Simulation summary

CdNi2O4 (cadmium nickel oxide) in Fd-3m, ferromagnetic
functional: PBEsol
lattice parameter along the a axis: 8.436 angstrom
crystal density: 6.501 g/cc
average nearest-neighbour interatomic distance: 1.975 angstrom

ordered In0.75Ga0.25Se in P3m1, (0001)-plane biaxial strain: -2%
functional: PBE+D3(BJ)
lattice parameter along the a axis: 3.883 angstrom
cell length c: 16.79 angstrom
crystal density: 5.529 g/cc
average nearest-neighbour interatomic distance: 2.599 angstrom
d_min(In–first shell): 2.622 angstrom
largest In–ligand distance in the first coordination shell: 2.784 angstrom

hcp Ag in P63/mmc
functional: PBEsol
lattice parameter along the a axis: 2.871 angstrom
cell length c: 4.679 angstrom
crystal density: 10.73 g/cc
average nearest-neighbour interatomic distance: 2.867 angstrom
experiment: a = 2.93, c = 4.79 Å (diffraction); Ag (phase not stated): density 10.5 g/cm³ (293 K, cubic)

CaCoSi2O6 in C2/c
functional: PBE+U
lattice parameter along the a axis: 9.926 angstrom
cell parameter along the b axis: 9.037 angstrom
cell length c: 5.326 angstrom
conventional-cell β: 106.1 deg
experiment: a = 9.806, b = 8.952, c = 5.245 Å (powder X-ray diffraction, on the paper's own axes)

ordered Ge0.6Si0.4 in R-3m, (0001)-plane biaxial strain: -2.4%
functional: PBEsol
lattice parameter along the a axis: 3.842 angstrom
cell length c: 48.69 angstrom
crystal density: 4.386 g/cc
average nearest-neighbour interatomic distance: 2.373 angstrom
d_min(Si–first shell): 2.350 angstrom
largest Si–ligand distance in the first coordination shell: 2.401 angstrom

intermetallic La2CoNi in R3m, at 6 gigapascals
functional: PBE
lattice parameter along the a axis: 3.959 angstrom
cell length c: 19.76 angstrom
crystal density: 7.346 g/cc
average nearest-neighbour interatomic distance: 2.611 angstrom
d_min(Ni–first shell): 2.285 angstrom
largest Ni–ligand distance in the first coordination shell: 2.285 angstrom

PbMgCdSn2S5 in Fmm2, I4mm order with 0% unlike pairs
functional: PBE
lattice parameter along the a axis: 5.766 angstrom
cell parameter along the b axis: 5.789 angstrom
cell length c: 28.24 angstrom
crystal density: 5.225 g/cc
average nearest-neighbour interatomic distance: 2.697 angstrom

Ho4Mn7Sn6 in Im-3m
functional: PBE
lattice parameter along the a axis: 8.837 angstrom